First-principles data

Task: estimate the evGW0@r²SCAN result for Hg2Br3I in Pmm2.
Answer: theoretical band gap 2.6 eV

Q: What does RPA@r²SCAN give for bismuth oxysulfide (Bi2O2S) in P-3m1?
A: The formation energy is -1.1 eV per atom.

Q: What does DFT (r2SCAN) give for BiZnCsBr6 in P312 (on the lattice of CsCdBiBr6)?
A: The lowest optical phonon at the zone centre (negative if imaginary) is 25.62 cm⁻¹, the mean electronic relative permittivity is 3.216, the long-wavelength refractive index (mean over directions) is 1.793 and the birefringence (extraordinary less ordinary index) is -0.242.

Task: estimate the rSCAN result for CdPd in Pmma (on the lattice of PdAg).
Answer: density of states within about 0.4 eV of the Fermi level 0.267 states/eV per atom

Experiment gives unstrained ZnS (F-43m) a highest zone-centre phonon of 277.5 cm⁻¹ (16 K, Raman scattering).
Task: estimate the Stillinger-Weber (force field) result for wurtzite zinc sulfide in P6_3mc (+4.5% shear strain between [1-100] and [0001]) (remark: without LO-TO splitting).
Answer: highest zone-center phonon 474 cm⁻¹

Q: What does WC give for YInS2 in R-3m?
A: The hole mass (harmonic mean over directions) is 0.294 m_e.

Q: What does PET-OMAD-S (machine-learned potential) give for LaAl2SiSn in P3m1?
A: The bulk modulus is 65 GPa.

Task: estimate the EAM (force field) result for ZrPdAl in Imma.
Answer: highest zone-centre vibration of the computed cell 383.0 cm⁻¹

Task: estimate the hybrid DFT (HSE06) result for InTaO4 in Cmmm.
Answer: lowest optical phonon at the zone centre (negative if imaginary) 24.37 cm⁻¹

Task: estimate the DFT (PBEsol) result for SnInCu2Au2 in I4mm (remark: without LO-TO splitting).
Answer: highest zone-center phonon 181 cm⁻¹

Task: estimate the hybrid DFT (HSE06) result for HgMg3Te4 in P-43m (remark: without LO-TO splitting).
Answer: highest zone-center phonon 266 cm⁻¹

Task: estimate the PET-MAD-S 1.6 (machine-learned potential) result for Sr5Se3STe in Cm.
Answer: formation energy -2.3 eV per atom